formula	space group	system	method	remark	result	expt.
V4GaS8	F-43m	(001) surface, 4.9 Å film	r²SCAN	doubtful	electron affinity 5.05 eV	-
CdHgTe$_2$ (110) surface	Pmc2$_1$	d$_{slab}$ = 4.0 Å	HSE06	-	calculated band gap 1.98 eV	-
ZrTiSi4	Amm2	neutral Si vacancy (site 2 of 4), 30-atom cell	r²SCAN	-	mean outward shift of the defect site's first shell of neighbours -0.036 Å; largest shift of a host atom 0.256 Å	-
wurtzite AlAs	P63mc	(10-10) surface, 6.9 Å film	HSE06	-	ionization potential 5.86 eV	AlAs (F-43m): ionisation energy 6 eV
ScBS3	I-4m2	Be substituting for B, 1 in 5	GGA-PBEsol	-	substitution energy -1.64 eV	-
ScCu$_2$GaO$_4$ (11-20) surface	P-3m1	d$_{slab}$ = 7.7 Å	MACE-MPA-0 (machine-learned potential)	-	surface energy 0.91 J/m2	-
beta-SbO2	C2/c	-	HSE06	-	calculated band gap 3.46 eV	SbO2 (Pna21): band gap 3.26 eV (powder, UV-vis absorption at room temperature)
monoclinic HfO$_2$ (010) surface	-	d$_{slab}$ = 7.7 Å	revPBE	doubtful: it includes the strain energy of another functional's geometry	surface energy 2.39 J/m2	-
Sc$_5$InN$_6$	P-3m1	neutral Sc vacancy (site 1 of 3), supercell of 36 atoms	HSE06	-	calculated widest gap near the Fermi level 1.618 eV; calculated gap between filled and empty levels 0.000 eV	-
WMoReS$_6$	Cm	2D sheet, layer number N = 1	rev-vdW-DF2	-	formation energy -0.72 eV/atom	-
Fe2Co21B6	Fm-3m	neutral B interstitial, 29-atom cell	AM05	-	density of states within about 0.4 eV of the Fermi level 0.992 states/eV per atom; spin polarisation near the Fermi level -47.48 %; net spin moment of the cell 27.04 μB; largest spin moment on one atom 2.827 μB	-
LiNbS3	R3c	(11-20) surface, 6.3 Å film	GGA-PBE	-	surface energy 0.25 J/m2	-